{"formula": "Au2CdPbS2Se2", "sg": "Fmm2, no. 42", "case": "with the lattice vectors of Ag2CdPbS2Se2", "xc": "DFT-PBEsol", "density of states within about 0.2 eV of the Fermi level [states/eV per atom]": 0.441}
{"formula": "ordered PdTeI1.5Br0.5", "sg": "Pm, no. 6", "xc": "rVV10", "density of states within about 0.4 eV of the Fermi level [states/eV per atom]": 0.242, "highest zone-centre vibration of the computed cell [cm⁻¹]": 190.1}
{"formula": "Ba2LiMgAu4Zn4", "sg": "C2/m, no. 12", "xc": "DFT-PBEsol", "remark": "without LO-TO splitting", "highest zone-center phonon frequency [cm-1]": 293}
{"formula": "monoclinic Ag2CO3", "case": "+0.75% [001]/[010] shear strain", "xc": "DFT-HSE06", "calculated smallest direct gap [eV]": 2.808, "energy relative to the unstrained cell [meV/atom]": 0.029, "shear stress [GPa]": 0.150}
{"formula": "cesium lithium titanium fluoride (CsLiTiF6)", "sg": "P312, no. 149", "xc": "SevenNet-0 (machine-learned potential)", "volume [Å³/atom]": 17.9, "experiment": "CsLiTiF6 (Pbcn): volume 15.73 Å³/atom (295 K, diffraction)"}
{"formula": "Mg2Be3STe4", "sg": "R3m", "xc": "DFT-PBEsol", "elastic constant C13 [GPa]": 29.24, "elastic constant C33 [GPa]": 116.9, "elastic constant C44 [GPa]": 14.17, "Poisson's ratio (Hill average)": 0.333, "longitudinal speed of sound in a polycrystal [km/s]": 4.205, "transverse speed of sound in a polycrystal [km/s]": 2.104}
{"formula": "ThOsH6", "sg": "R-3m", "case": "+2% biaxial strain in the (10-10) plane", "xc": "DFT-PBEsol", "lowest optical phonon at the zone centre (negative if imaginary) [cm⁻¹]": 62.43, "mean electronic relative permittivity": 9.602, "long-wavelength refractive index (mean over directions)": 3.099}
{"formula": "sodium manganese hydride (Na3MnH6)", "sg": "R-3, no. 148", "case": "-3.6% equibiaxial strain in (11-20), other strain components zero", "xc": "HSEsol", "lowest optical phonon at the zone centre (negative if imaginary) [cm⁻¹]": 66.43}
{"formula": "Mo3S3Se2Te", "sg": "P3m1, no. 156", "xc": "BEEF-vdW", "volume [Å³/atom]": 21.6}
{"formula": "Al3GaP2Bi2", "sg": "C2", "xc": "PET-MAD-S 1.6 (machine-learned potential)", "formation energy [eV/atom]": -0.27}
{"formula": "SrBaAsCl", "sg": "R3m, no. 160", "xc": "DFT-r2SCAN", "formation energy [eV/atom]": -1.98}
{"formula": "NaGaSTe", "sg": "Cc", "xc": "DFT (LDA)", "remark": "doubtful: it includes the strain energy of another functional's geometry", "formation energy [eV/atom]": -0.77}
{"formula": "SiC", "sg": "I2_12_12_1, no. 24", "case": "(001)-plane biaxial strain: +1%", "xc": "DFT-r2SCAN", "remark": "without LO-TO splitting", "highest zone-center phonon frequency [cm-1]": 832, "experiment": "unstrained SiC (3-layer polytype, F-43m): highest zone-centre phonon 795 cm⁻¹ (Raman)"}
{"formula": "Nb-Ru-In-Ga compound Nb3Ru6InGa2", "sg": "Immm, no. 71", "xc": "DFT (LDA)", "remark": "doubtful: it includes the strain energy of another functional's geometry", "energy of mixing from NbRu2Ga and NbRu2In in the Fm-3m structure [meV/atom]": 8.486}
{"formula": "delafossite CuAlO2", "sg": "R-3m", "case": "+2% biaxial strain in the (10-10) plane", "xc": "DFT-r2SCAN", "energy relative to the unstrained cell [meV/atom]": 11.74, "mean in-plane stress, positive in tension [GPa]": 9.146}
{"formula": "LaPtI", "sg": "P-3m1", "xc": "MACE-MPA-0+D3(BJ) (machine-learned potential)", "bulk modulus [GPa]": 26}
{"formula": "Ti-Nb-Ru-Ga compound TiNbRu3Ga", "sg": "Amm2, no. 38", "case": "+1.5% [001] uniaxial strain", "xc": "DFT-r2SCAN", "lowest optical phonon at the zone centre (negative if imaginary) [cm⁻¹]": 123.1}
{"formula": "ordered PbSe0.2Te0.8", "sg": "R3m, no. 160", "xc": "PET-OMat-S (machine-learned potential)", "remark": "doubtful: it relaxed to a cell whose proportions differ from the given one's by over 8%", "volume [Å³/atom]": 45.0}
{"formula": "Pd-Al compound PdAl2", "sg": "P-62m, no. 189", "xc": "DFT-PBEsol", "phonon-limited resistivity at 300 K [μΩ cm]": 23.7}
{"formula": "Mn-Ru-Zn compound MnRuZn4", "sg": "P4/mmm, no. 123", "xc": "PBEsol+SOC", "density of states within about 0.2 eV of the Fermi level [states/eV per atom]": 0.623, "largest spin moment on one atom [μB]": 2.634, "largest orbital moment on one atom, in size [μB]": 0.013}
{"formula": "TiPtS2Se2", "sg": "P3m1", "case": "-1% uniaxial strain along [1-100]", "xc": "HSE06+D3(BJ)", "calculated smallest direct gap [eV]": 0.493, "energy relative to the unstrained cell [meV/atom]": 0.836, "uniaxial stress, positive in tension [GPa]": -1.397}
{"formula": "Ir-Ga-Al compound IrGaAl2", "sg": "Cmcm, no. 63", "xc": "BEEF-vdW", "volume [Å³/atom]": 15.7}
{"formula": "Rb2LiAlF6", "sg": "P-3m1", "xc": "DFT-HSE06", "volume [Å³/atom]": 15.2}
{"formula": "Rh-Pt compound Rh3Pt", "sg": "I4/mmm, no. 139", "xc": "rev-vdW-DF2", "density of states within about 0.2 eV of the Fermi level [states/eV per atom]": 1.544, "mean Fermi velocity [10⁵ m/s]": 4.114}